Computed values

We ran revPBE+D3 on Ba1 Ga2 Ge2 O8 in P21/c, monoclinic (remark: of the electrons alone, at long wavelengths) and found that its refractive index is 1.76 and its birefringence is 0.0320.
We ran PBEsol on α-SnSe in Pnma (remark: of the electrons alone, at long wavelengths) and found that its refractive index is 4.95 and its birefringence is 0.726. Measurements on it find a refractive index of 3.9 (orthorhombic distorted rock salt, 300 K).
We ran PBE0 on BeTe in F-43m (remark: of the electrons alone, at long wavelengths) and found that its refractive index is 2.59 and its birefringence is 0.000. Measurements on it find a refractive index of 2.65 (at 589 nm).
When ZnMoO4 in P-1 is calculated with RPBE (remark: it relaxed far from the starting structure; of the electrons alone, at long wavelengths), the refractive index is 1.86 and the birefringence is 0.0930.
When Be3Al2Si6O18 beryl (with r2SCAN cell and atomic positions) is calculated with r2SCAN with independent particles and HSE06's gap, at long wavelengths, the refractive index is 1.54 and the birefringence is 0.00281. Experimentally, it has a refractive index of 1.575 (beryl, single crystal, at 589 nm, mean index, emerald variety) and a size of the birefringence of 0.006 (beryl, aquamarine and emerald).
When sylvite (muriate of potash) (geometry: r2SCAN-rVV10) is calculated with r2SCAN+rVV10 with independent particles and G0W0's gap, at 589 nm, the refractive index is 1.49 and the birefringence is 0.000. Measurements on KCl (Fm-3m) find a refractive index of 1.4904 (sylvite, at 589.33 nm, in air).
We ran r2SCAN with independent particles and r2SCAN's gap, at long wavelengths on columbite calcium metaniobate (with r2SCAN cell and atomic positions) and found that its refractive index is 2.20 and its birefringence is 0.0802. Experimentally, it has a refractive index of 2.07 (fersmite, at 589 nm, least principal value, natural mineral, about 6 wt% rare-earth oxides and 2 wt% TiO2).
We ran r²SCAN on scheelite-type PbWO4 in I41/a (remark: of the electrons alone, at long wavelengths) and found that its refractive index is 2.13 and its birefringence is 0.0607. Experiment gives it a refractive index of 2.3 (single crystal) and a size of the birefringence of 0.08 (stolzite, at 589 nm).
We ran HSEsol on wolframite nickel(II) tungstate (remark: of the electrons alone, at long wavelengths) and found that its refractive index is 2.24 and its birefringence is 0.119.
When cubic strontium difluoride is calculated with LDA (remark: of the electrons alone, at long wavelengths), the refractive index is 1.53 and the birefringence is 0.000. Experiment gives it a refractive index of 1.44 (nominal over transparency range).
We ran r2SCANh on cubic perovskite strontium titanium oxide (remark: of the electrons alone, at long wavelengths) and found that its refractive index is 2.29 and its birefringence is 0.000. When it is measured, the refractive index is 2.2907 (at 1400 nm). When SrTiO3 (phase not stated) is measured, the size of the birefringence is 0.001 (single crystal, 99% 18O-substituted, ferroelectric, approximate low-temperature maximum, zero field, rotating analyzer).
We ran r2SCAN+D3 on galena (lead sulphide) (remark: of the electrons alone, at long wavelengths) and found that its refractive index is 3.79 and its birefringence is 0.000. Measurements on PbS (Fm-3m) find a refractive index of 4.19 (at 6000 nm).
We ran r2SCAN+D3 on rock-salt sodium iodide (remark: of the electrons alone, at long wavelengths) and found that its refractive index is 1.79 and its birefringence is 0.000. When it is measured, the refractive index is 1.85 (298 K, Tl-activated).
We ran r2SCANh on YGG in Ia-3d, cubic (remark: of the electrons alone, at long wavelengths) and found that its refractive index is 1.92 and its birefringence is 0.000. Experimentally, it has a refractive index of 1.916 (at 1086.7 nm, minimum deviation).
We ran r2SCANh on LaPO4 in P21/c (remark: of the electrons alone, at long wavelengths) and found that its refractive index is 1.79 and its birefringence is 0.0567. In the lab, LaPO4 (P21/c) shows a refractive index of 1.787 (monazite, at 589 nm, middle principal value).
We ran RPBE on double perovskite strontium aluminum niobate (remark: of the electrons alone, at long wavelengths) and found that its refractive index is 2.14 and its birefringence is 0.000.